DFT results

calcite-type GaBO3 (R-3c)
functional: HSE06@PBE
computed E_gap: 5.58 eV

hexagonal Ge3 N8 Si3 (P-6), +1% uniaxial deformation along [0001]
functional: GGA-PBE
computed E_gap: 2.86 eV

monoclinic Mg1 O2 Sn1 (P21/m), 9 GPa
functional: PBE+D3(BJ)
computed E_gap: 1.39 eV

Ba2TiSnO6 (Pmm2)
functional: r2SCANh
computed E_gap: 3.19 eV

tetragonal Br2 Cs1 I1 Pb1 (P4/mmm), (100) biaxial strain, ε = +1.6%
functional: GGA-PBE
computed E_gap: 1.39 eV

monoclinic Li1 Nb1 O2 S1 (Cc)
functional: GGA-PBE
computed E_gap: 0.72 eV

cubic Ge1 Ti1 (F-43m)
functional: HSE
computed E_gap: 0.70 eV

tetragonal Ba2 Cu3 Lu1 O6 (P4/mmm), -2.4% biaxial strain in (001), no Poisson relaxation
functional: r²SCAN
computed E_gap: 0.00 eV

wurtzite SiC
functional: HSE06@PBE
computed E_gap: 3.20 eV
experiment: band gap = 3.2 eV (2H)

γ-GeTe, (001) biaxial strain, ε = +2%
functional: rev-vdW-DF2
computed E_gap: 0.47 eV
experiment: unstrained GeTe (amorphous): optical gap = 0.7 eV (298 K, Tauc extrapolation, optical absorption)

tetragonal Mo1 O6 W1 (P4mm), 3 GPa
functional: r²SCAN
computed E_gap: 0.39 eV

monoclinic Al2 Ga1 N3 (Cm), [100] axis strained by -3.6%, remaining dimensions unchanged
functional: HSE06@PBE
computed E_gap: 4.68 eV
experiment: Al2 Ga1 N3 (alloy, P63mc): band gap = 4.87 eV (film, optical transmittance and reflectance)

monoclinic Rh1 Ru1 (P2/m), (010) biaxial strain, ε = +1.5%
functional: GGA-PBE
computed E_gap: 0.00 eV

Ta2GaC MAX phase, -0.5% uniaxial deformation along [0001]
functional: GGA-PBE
computed E_gap: 0.00 eV

rhombohedral Al1 Au1 I4 (R-3m), 0.5 GPa
functional: PBE+D3
computed E_gap: 0.00 eV

orthorhombic Ge1 O4 Si1 (Cmmm)
functional: GW (G₀W₀@PBE)
computed E_gap: 5.54 eV

monoclinic Al2 As1 B1 N4 (Cm)
functional: PBE+D3(BJ)
computed E_gap: 0.76 eV

rhombohedral Ga1 S1 (R-3m)
functional: HSE06@PBE
computed E_gap: 2.32 eV
experiment: Ga1 S1 (3-layer polytype, R-3m): band gap = 2.55 eV (film, room-temperature photoluminescence)

hexagonal C2 Ge1 Si1 (P63mc)
functional: LAK
computed E_gap: 3.11 eV

cubic Ba1 O6 Pb1 Sn2 (Fm-3m)
functional: HSE06@PBE
computed E_gap: 2.39 eV

CaSi2 (Pnma), on the lattice of BaSi2
functional: GGA-PBEsol
computed E_gap: 0.85 eV
experiment: unstrained CaSi2 (6-layer polytype, R-3m): band gap = 0 eV (metallic, no gap)

monoclinic Ge2 Se3 Sn1 (Cm), (001) biaxial strain, ε = +1.6%
functional: GGA-PBE
computed E_gap: 0.37 eV

In1 S3 Sb1, ultrathin sheet, fixed BiSbS3 cell
functional: GGA-PBEsol
computed E_gap: 1.40 eV

NaCl-type InSb, +1% uniaxial deformation along [111]
functional: r²SCAN
computed E_gap: 0.00 eV
experiment: unstrained InSb (zincblende, F-43m): band gap = 0.18 eV (298 K)

Bi2Te3, sheet
functional: HSE
computed E_gap: 1.49 eV

monoclinic C8 Si7 Sn1 (Pm), under +4.5% shear between [010] and [100]
functional: GLLB-SC
computed E_gap: 2.41 eV

trigonal Se2 Si1 (P3221)
functional: HSE
computed E_gap: 2.34 eV
experiment: Se2 Si1 (phase not stated): band gap = 2.4 eV

rhombohedral Al3 In4 P7 (R3m), fixed In4Ga3P7 cell
functional: PBE+D3(BJ)
computed E_gap: 1.17 eV

shcherbinaite (V2O5)
functional: GLLB-SC
computed E_gap: 3.19 eV
experiment: band gap = 2.2 eV

tetragonal Ba1 Ca1 O6 Ti2 (P4/mmm)
functional: GGA-PBE
computed E_gap: 1.74 eV

tetragonal O6 Pb2 Ti1 Zr1 (P4mm)
functional: GW (G₀W₀@PBE)
computed E_gap: 2.96 eV

monoclinic Al1 Ga2 N6 Sc3 (Cm), 12 GPa
functional: HSEsol
computed E_gap: 3.08 eV